First-principles data

Calculations on Li$_2$MnSiSe$_4$ (I$\bar{4}$2m, tetragonal) (ε$_{biax}$ = +2.25% in the (001) plane, all other strains zero) with AM05 yield a maximum local spin moment of 4.277 μB.
Calculations on CoMnVS$_4$ (Cm, monoclinic) (moments aligned ↑↑↓) with HSEsol yield a maximum local spin moment of 2.712 μB.
With r2SCAN, we obtain for Mn$_2$Mo$_3$Pt$_2$Ni$_3$ (P4/mmm, tetragonal) (ε$_{biax}$ = +2% in the (110) plane, all other strains zero) (remark: doubtful) a maximum local spin moment of 4.009 μB and a ⟨σ$_∥$⟩ (tension positive) of 8.172 GPa.
With HSE06, we obtain for Cs$_2$PuO$_2$Cl$_4$ (cesium plutonyl chloride) (C2/m, monoclinic) a maximum local spin moment of 2.289 μB.
With LDA, we obtain for Pb2MnWO6 (C2/m) (spins up-up-down) a maximum local spin moment of 4.077 μB and a ΔE vs. the calculation with initially parallel spins of -16.31 meV per Mn atom.
Calculations on RuIr3Co4 (C2/m) (spins 120° spiral) with PBEsol yield a maximum local spin moment of 0.562 μB and an electronic density of states near the Fermi level (within about 0.4 eV) of 1.636 states/eV per atom.
Calculations on Na2BaMnP2O8 (P-3m1) with HLE16 yield a maximum local spin moment of 4.700 μB.
With HSE06, we obtain for LiLu$_2$RuO$_6$ (C2/m, monoclinic) (using the LiLa$_2$RuO$_6$ cell parameters) a maximum local spin moment of 2.176 μB.
Calculations on Mn$_2$GeCl$_6$ (C2/m, monoclinic) (↑↓↑↓ spin order) with optB86b-vdW+U yield a maximum local spin moment of 4.643 μB and a ΔE vs. the calculation with initially parallel spins of 0.341 meV per Mn atom.
Measurements on Na2Co2TeO6 (C2/m) find an ordered moment of 1.83 μB (for Co, 1.6 K, neutron powder diffraction). Calculations on Na2Co2TeO6 (C2/m) with PBEsol yield a maximum local spin moment of 2.542 μB.
With PBEsol, we obtain for Rb$_2$VF$_4$ (I4/mmm, tetragonal) (↑↑ spin arrangement) a maximum local spin moment of 2.644 μB.
With r2SCAN+rVV10, we obtain for KNiRhCl$_6$ (P$\bar{3}$1m, trigonal) a maximum local spin moment of 1.480 μB.
Calculations on Sc$_2$CoSn (P4/mmm, tetragonal) with HSE06 (remark: doubtful) yield a maximum local spin moment of 1.701 μB.
Calculations on Cs2KMoBrCl5 (#107) with r2SCAN yield a maximum local spin moment of 2.499 μB.
With HSE06, we obtain for SrCoPdO6 (P-31m) (+2% uniaxial strain along [0001], other dimensions held) a maximum local spin moment of 1.044 μB.
In experiments on FeNb2O6 (Pbcn), the ordered moment is 3.87 μB (for Fe, 4.2 K). Calculations on FeNb$_2$O$_6$ (iron(II) niobate) (P4$_2$/mnm, tetragonal) with r2SCAN+rVV10 yield a maximum local spin moment of 3.595 μB.